| Compound | Symmetry | Case | Method | Remark | Result | measured |
|---|---|---|---|---|---|---|
| hexagonal WSe2 | No. 187 | -1.5% isotropic strain within the (0001) plane | r2SCAN+rVV10 | - | strain energy per atom 7.325 meV/atom; average in-plane stress (tensile positive) -3.719 GPa | - |
| Ce2CN2O2 | P-3m1 | - | LDA+U | - | magnetic moment per atom 0.28 μB per atom | - |
| BN | F-43m | +2.4% shear strain between [110] and [001] | DFT-LDA | - | theoretical bandgap 4.28 eV | unstrained BN (cubic, F-43m): band gap 6.4 eV |
| rhombohedral SrCl2 | No. 166 | - | PBE0 | - | theoretical bandgap 7.15 eV | SrCl2 (Fm-3m): band gap 7.5 eV |
| tetragonal Rh5Cu4 | No. 139 | same cell size and shape as Rh5Pt4 | r2SCAN meta-GGA | - | magnetic moment per atom 0.59 μB per atom | - |
| tetragonal V2MoAl | No. 131 | - | r2SCAN meta-GGA | doubtful: two programs disagree under PBEsol | refractive index at 589 nm 3.804; extinction coefficient k at 589 nm 3.768; extinction coefficient k at 193 nm 2.154 | - |
| orthorhombic Ca2PtAu | No. 38 | uniaxial [100] strain of +2.4% | HSE06 hybrid DFT | - | lowest zone-centre optic mode frequency (negative when imaginary) 65.82 cm-1 | - |
| orthorhombic Eu2MgZnAl6 | No. 21 | +3% biaxial (100) strain at constant perpendicular cell length | DFT (PBEsol) | - | spin polarisation of the electronic states near the Fermi level 69.34 %; highest spin magnetic moment among all atomic sites 6.820 μ_B; strain energy per atom 16.67 meV/atom; average in-plane stress (tensile positive) 4.023 GPa | - |
| trigonal Mg6Rh2Pt | No. 164 | +1% isotropic strain within the (0001) plane | PBEsol+DMFT | - | largest local d moment surviving at long times in the paramagnet 0.026 μ_B; max. instantaneous d moment 0.944 μ_B; quasiparticle mass enhancement 1.037 | - |
| tetragonal YScGa6 | No. 123 | - | WC | - | V/N 17.9 Å^3/atom | - |
| tetragonal Ti6CoPt | No. 139 | - | MACE-MPA-0 (machine-learned potential) | - | V/N 15.9 Å^3/atom | - |
| Mn2AlB2 MAB phase | - | -2.4% isotropic strain within the (100) plane | HSE06 hybrid DFT | - | electronic DOS in a window of about ±0.2 eV centered on the Fermi energy 0.098 states/eV per atom; spin polarisation of the electronic states near the Fermi level 98.71 %; highest spin magnetic moment among all atomic sites 0.608 μ_B; strain energy per atom 18.95 meV/atom; average in-plane stress (tensile positive) -14.97 GPa | unstrained Mn2AlB2 (Cmmm): ordered moment 0.71 μB (for Mn, at 1.6 K, by neutron diffraction) |